With MS2, we obtain for ZrTaSiGe in Pmm2 (at 4 GPa) an average volume per atom of 16.7 Å3/atom. Calculations on Ga2SeS in P-6m2, hexagonal (-1.6% uniaxial strain along [11-20]) with PBE+D3(BJ) yield an average volume per atom of 22.9 Å3/atom. With DFT-PBEsol, we obtain for FeB-type TiSi in Pnma, orthorhombic (+2.4% uniaxial strain along [001]) an average volume per atom of 14.7 Å3/atom. With PET-MAD-S 1.6 (machine-learned potential), we obtain for HgAc4LiGe2 in R-3m, rhombohedral an average volume per atom of 30.4 Å3/atom. With SevenNet-0 (machine-learned potential), we obtain for Mg2Cd3O5 in Imm2 an average volume per atom of 15.0 Å3/atom. In the lab, unstrained HfN (Fm-3m) shows a volume of 11.53 Å³/atom (diffraction). Calculations on HfN in P6_3/mmc, hexagonal (-3% biaxial strain in the (0001) plane) with DFT-PBEsol yield an average volume per atom of 11.0 Å3/atom. With DFT-PBEsol, we obtain for AlGa3O6 in R3, rhombohedral an average volume per atom of 9.4 Å3/atom. Experiment gives Ba2PCl (R-3m) a volume of 35.15 Å³/atom (diffraction). Calculations on Ba2PCl in R-3m, rhombohedral with PET-OMat-S (machine-learned potential) yield an average volume per atom of 36.4 Å3/atom. Calculations on WSTe in Pm with PBE+D3(BJ) yield an average volume per atom of 21.3 Å3/atom. Calculations on CoRu3 in Imm2, orthorhombic (+3% uniaxial strain along [010]) with PBE+rVV10L (remark: doubtful) yield an average volume per atom of 13.1 Å3/atom. In the lab, unstrained InSb (F-43m) shows a volume of 34.12 Å³/atom (diffraction). Calculations on InSb-I (+2% biaxial strain in the (001) plane) with DFT-PBEsol yield an average volume per atom of 35.3 Å3/atom. With rev-vdW-DF2, we obtain for Si5C4Ge in I-4 an average volume per atom of 12.2 Å3/atom.